As measured, unstrained CuGaO2 (R-3m) has a density of 6.034 g/cm³ (X-ray). As measured, unstrained CuGaO2 (delafossite, R-3m) has a = 2.977, c = 17.171 Å. According to PBEsol, delafossite CuGaO₂ in No. 166 (+2% biaxial strain in the (0001) plane) has a lattice constant a of 3.033 Å, a lattice constant c of 17.00 Å, a density of 6.080 g/cm³, a mean distance to the nearest neighbour of 1.884 Å, a shortest distance from O to its first shell of neighbours of 1.842 Å and a longest distance from O to its first shell of neighbours of 2.012 Å.

Experimentally, Al (Fm-3m) has a C44 of 28.34 GPa (single crystal, 300 K), a plasma energy of 12.5 eV (Drude fit to optical data), a product of resistivity and mean free path of 7.6 10⁻¹⁶ Ω m² (single crystal, by Fuchs' model, residual resistivity against thickness), a Poisson's ratio of 0.34 (face-centered cubic), a longitudinal speed of sound of 6.3 km/s (typical value) and a transverse speed of sound of 3.08 km/s (polycrystal, 293 K). According to AM05, alpha-Al has an elastic constant C44 of 43.98 GPa, a Drude plasma energy (mean over directions) of 12.49 eV, a resistivity times mean free path, ρλ (mean over directions) of 4.987 10⁻¹⁶ Ω m², a Poisson's ratio (Hill average) of 0.307, a longitudinal speed of sound in a polycrystal of 7.007 km/s and a transverse speed of sound in a polycrystal of 3.696 km/s.

According to PBEsol, B₂NP in No. 122 (remark: without LO-TO splitting) has a highest zone-center phonon frequency of 924 cm-1.

At the PBEsol level, V₂TlS₂ in No. 139 (on the lattice of Ni2TlS2) shows a calculated band gap of 0.00 eV.

At the PBEsol level, TaWMoRu in No. 216 shows a bulk modulus of 288 GPa.

At the PBE level, YSe in No. 225 (on the lattice of YS) shows a density of states within about 0.2 eV of the Fermi level of 0.426 states/eV per atom and a mean Fermi velocity of 9.628 10⁵ m/s.

At the PBE level, AlB2-type NbB₂ in No. 191 (+2% uniaxial strain along [11-20]) shows a density of states within about 0.2 eV of the Fermi level of 0.349 states/eV per atom, a mean Fermi velocity of 7.805 10⁵ m/s, a Drude plasma energy (mean over directions) of 8.020 eV, a resistivity times mean free path, ρλ (mean over directions) of 6.546 10⁻¹⁶ Ω m², an energy relative to the unstrained cell of 5.700 meV/atom and a uniaxial stress, positive in tension of 9.549 GPa.

In experiments on SnCu (P63/mmc) at ambient pressure, the volume is 19.33 Å³/atom (diffraction). At the vdW-DF-cx level, NiAs-type SnCu (at 4 GPa) shows a volume of 18.1 Å³/atom.

At the r2SCAN level, TiMo2Pt in P42/mmc shows a formation energy of -0.33 eV/atom.

At the PBE level, WTaC₂ in No. 44 shows a formation energy of -0.22 eV/atom.

In experiments on RbCl (Fm-3m), the bulk modulus is 16.22 GPa (rock salt, single crystal, from stiffness constants). According to LDA, B1 RbCl has a bulk modulus of 22 GPa.

According to rSCAN, ScInAlN₃ in No. 156 has a volume of 10.8 Å³/atom.